First-principles data

Within HSE06, CuCa2O2I (No. 166) is found to have a calculated lowest direct band-gap energy E_dir of 3.835 eV.
GaBP2 (No. 160) (+1% biaxial strain in the (0001) plane) was studied in HSE06, where its calculated lowest direct band-gap energy E_dir equals 1.985 eV.
Ga3BP4 (No. 160) (at 20 GPa) was studied in SCAN0, where its calculated lowest direct band-gap energy E_dir equals 2.818 eV.
Within HISS, SnPb2Cd2S5 (No. 160) (on the lattice of Mg2Pb2SnS5) is found to have a calculated lowest direct band-gap energy E_dir of 1.335 eV.
As measured, unstrained GaAgO2 (β, cristobalite structure, Pna21) has a band gap of 2.18 eV. alpha-GaAgO2 (No. 166) (-3% biaxial strain in the (0001) plane, other dimensions held) was studied in DD-r²SCANH, where its calculated lowest direct band-gap energy E_dir equals 3.766 eV.
GaIn2Na3O6 (No. 162) (-1% uniaxial strain along [0001]) was studied in DD-PBE0, where its calculated lowest direct band-gap energy E_dir equals 4.999 eV.
Measurements on AlN (F-43m) find a smallest direct gap of 5.93 eV (film, spectroscopic ellipsometry). Within GW (G0W0@HSE06), zinc blende AlN (+4.5% uniaxial strain along [001], other dimensions held) is found to have a calculated lowest direct band-gap energy E_dir of 5.956 eV.
Within r²SCAN, HfSnGe2O8 (Cmm2) is found to have a calculated lowest direct band-gap energy E_dir of 2.590 eV.
Within BLYP, Cd5OSe4 (No. 119) is found to have a calculated lowest direct band-gap energy E_dir of 0.355 eV.
Within HSE06, Hg4Zn2Se3S3 (No. 1) (on the lattice of Cd2Hg4Se3S3) is found to have a calculated lowest direct band-gap energy E_dir of 0.655 eV.
ZnCaPH (No. 166) was studied in PBEsol+D3(BJ), where its calculated lowest direct band-gap energy E_dir equals 1.972 eV.
K2RbI3 (No. 164) was studied in evGW@r²SCAN, where its calculated lowest direct band-gap energy E_dir equals 7.040 eV.
Within r²SCANh, In2Zn2MgO6 (No. 160) (on the lattice of CdZn2In2O6) is found to have a calculated lowest direct band-gap energy E_dir of 1.943 eV.
Within HSE06, In2Sc3Y2N7 (No. 160) is found to have a calculated lowest direct band-gap energy E_dir of 2.302 eV.
Measurements on ZnMgO2 (alloy, P63mc) find a band gap of 4.5 eV (film). Within TASK, ZnMgO2 (No. 187) (at 2 GPa) is found to have a calculated lowest direct band-gap energy E_dir of 3.654 eV.
In experiments on GeO2 (rutile, P42/mnm), the band gap is 4.68 eV (10 K, optical absorption). α-cristobalite GeO2 (No. 92) was studied in HSE06, where its calculated lowest direct band-gap energy E_dir equals 5.467 eV.